Simulation summary

| compound | symmetry | case | observed | method | remark | result |
|---|---|---|---|---|---|---|
| In2Te | Pnma | - | In2Te (phase not stated): formation enthalpy = -19 kcal/mol (298 K) | r2SCAN+rVV10 | - | energy of formation -0.18 eV/atom |
| TiTaSi | Fmmm | - | - | DFT-r2SCAN | - | density 9.04 g/cm³; energy above competing phases -11 meV/atom; cohesive energy 6.46 eV/atom; states at Fermi level 0.59 per eV per atom |
| Li8Mn5O10 | P1 | - | - | r2SCAN+U | - | density 3.66 g/cm³; energy above competing phases 42 meV/atom |
| C15b HfNi5 | - | - | - | DFT-r2SCAN | - | density 10.85 g/cm³; energy above competing phases 19 meV/atom; cohesive energy 5.25 eV/atom; states at Fermi level 0.70 per eV per atom |
| BaAl(BO3)F2 (barium aluminum borate difluoride) | P63/m | - | BaAl(BO3)F2 (P-62c): optical gap = 7.52 eV (UV absorption edge) | DFT-HSE06 | - | calculated least direct gap 8.52 eV |
| ilmenite magnesium metastannate (10-17) surface | - | - | - | DFT-r2SCAN | - | surface energy 1.22 J/m2 |
| NbV2O6 | Amm2 | - | - | r2SCAN+U | - | calculated least direct gap 0.48 eV |
| BaP3 | C2/m | - | - | derived from diffusion Monte Carlo on cohesion (with LDA's fixed nodes) and from the RPA on formation and cohesion (on r2SCAN's orbitals) | - | shortfall of the RPA's cohesive energy 0.08 eV per atom |
| LiAg3O2 | Ibam | - | volume = 14.10 Å³/atom (diffraction) | r2SCAN, at 300 K with vibrations | - | volume at 300 K with vibrations by r2SCAN 14.22 Å³ per atom |
| Mg3In5 | I4/mmm | - | - | the RPA on formation and cohesion (on r2SCAN's orbitals) | - | cohesive energy by the RPA 2.12 eV per atom |
| CaNi4As2 (301) surface | P42/mnm | no spin | - | DFT-r2SCAN | - | work function 3.79 eV |
| Cu3Ni4ScO12 | Im-3 | - | - | DFT-r2SCAN | - | bulk modulus 233 GPa |
| Sc3Fe8Al | R3m | - | - | DFT-r2SCAN | the magnetic order is undecided | net moment 0.00 μB/atom |
| Ti4Sn | P21/m | (112) surface | - | DFT-r2SCAN | - | work function 4.08 eV |
| NbGaGe | Fdd2 | - | - | DFT-r2SCAN | - | volume 16.3 Å³/atom |
| antiperovskite Sc3InN | - | - | volume = 17.60 Å³/atom (diffraction) | DFT-r2SCAN | - | volume 17.7 Å³/atom |
| Hf4CoAg | P4/mmm | - | - | DFT-r2SCAN | - | energy of formation -0.17 eV/atom |
| MnFeGe | P-3m1 | - | - | DFT-r2SCAN | - | bulk modulus 96 GPa |
| NaPt6Ge4 | P-6m2 | wavelength: 633, thickness: 10 | - | DFT-r2SCAN | - | least plasma energy over polarisations 3.23 eV; ratio of the second-greatest to the greatest of the three principal plasma energies 0.81; reflectance at 633 nm 52 %; plasmonic quality −ε1/ε2 at 633 nm 0.00; lightness L* 74; redness a* 5 |
| MgNi2O3 | Immm | transition: Néel | - | DFT-r2SCAN | - | energy of disordered spins above the order 64 meV per spin; share of their size that disordered spins keep 102 %; change of pressure as the spins disorder 0.9 GPa |
| CsBaF3 | R3c | - | - | r2SCAN+rVV10 | - | net moment 0.00 μB/atom |
| β-gallium oxide hydroxide | - | - | GaO(OH) (Pnma): volume = 8.22 Å³/atom (293 K, diffraction) | r2SCAN+rVV10 | - | volume 7.8 Å³/atom |
| Al2BiP | I-42d | - | - | r2SCAN+rVV10 | - | volume 25.4 Å³/atom |
| Cs2AgF4 | Cmce | - | - | DFT-r2SCAN | - | density 5.02 g/cm³; energy above competing phases -8 meV/atom; cohesive energy 3.42 eV/atom |